DFT results

Formula  Space group  Case  experiment  Functional  Remark  Magnetization M [Bohr magnetons per atom]
ZrCrN₂  P4/mmm, No. 123  (001)-plane biaxial strain: +2.25%, cell clamped out of plane  -  DFT-PBEsol  -  0.73
CuZn₃O₄  P3m1, No. 156  -  -  DFT-PBE  -  0.00
CoAgAl₂  P4/mmm, No. 123  fixed CoCuAl₂ cell  -  DFT-PBEsol  doubtful  0.11
MnFeNi₂  I4̄m2, No. 119  -  -  DFT-r2SCAN  -  1.99
Ni2N2O7  C2/m  -  -  DFT-r2SCAN  -  0.00
ScAu2MnO4  P-3m1  -  -  DFT-PBE  -  0.50
CdCo₇O₈  Cm, No. 8  -  -  PBE+U  -  0.19
MnCdCu₄Si₂Se₈  Pm, No. 6  -  -  mBJ  -  0.31
LiFeMnO₄  Imma, No. 74  -  -  PBE+U  -  0.29
barium monoferrite (BaFe2S4)  I4/m  +2% uniaxial strain along [100]  -  DFT-r2SCAN  -  0.00
MnP-type iron arsenide  Pnma, No. 62  -2.4% (010) biaxial strain  -  DFT-PBE  -  0.00
CdCoO₂  Pmc2₁, No. 26  magnetic moments reversed on every other (100) plane  -  DFT-r2SCAN  -  0.00
MnSiSb₂  P3m1, No. 156  -  -  DFT-PBE  -  0.83
bcc iridium  -  -  -  DFT-PBE  doubtful  0.48
C14 ZrMn₂  P6₃/mmc, No. 194  -  -  DFT-PBEsol  -  0.34
CuF2  -  sheet, on the lattice of AgF2  -  rSCAN  -  0.33
Na4InFe3O8  C2/m  -  -  DFT-r2SCAN  -  0.31
Na2VMo2O8  P-1  -  -  PBE+U  -  0.23
Nd2O2Te  P-3m1  -  -  r2SCAN+D3(BJ)  -  1.20
PtNi₂  P3̄m1, No. 164  -  -  DFT-r2SCAN  -  0.60
Fe2SbTe  P-6m2  -  -  DFT-r2SCAN  -  0.87
FeCoGa₂  P2₁, No. 4  -  -  DFT-PBEsol  -  0.56
tetrataenite (FeNi)  -  -  Fe0.5Ni0.5 (alloy, Fm-3m): saturation moment per atom = 1.65 μB (magnetisation)  rSCAN  -  1.75
Cu2NiTi3S8  R-3m  +0.8% biaxial strain in the (0001) plane  -  DFT (LDA)  -  0.00
Ba2SnVO6  P4/mmm  -  -  rSCAN  -  0.10
rhombohedral sodium nickel oxide  -  pressure: 5 GPa  -  SCAN  -  0.25
Fe₆CuNi  P4/mmm, No. 123  -  -  DFT-PBEsol  -  2.00
ZrVSe2Te2  Pm  +4.5% shear strain between [010] and [001]  -  PBE+D3(BJ)  -  0.22
cubic perovskite potassium iron(II) fluoride  -  -  -  DFT (LDA)  -  0.80
NaMnP  P4/nmm, No. 129  (100)-plane biaxial strain: -1.5%, cell clamped out of plane  -  DFT-PBEsol  -  0.42
FeNiB₂  Amm2, No. 38  shear strain of +2.25% between the [001] and [010] directions  -  DFT-PBEsol  -  0.23
CrSO₄F  C2/c, No. 15  -  -  DFT-r2SCAN  -  0.00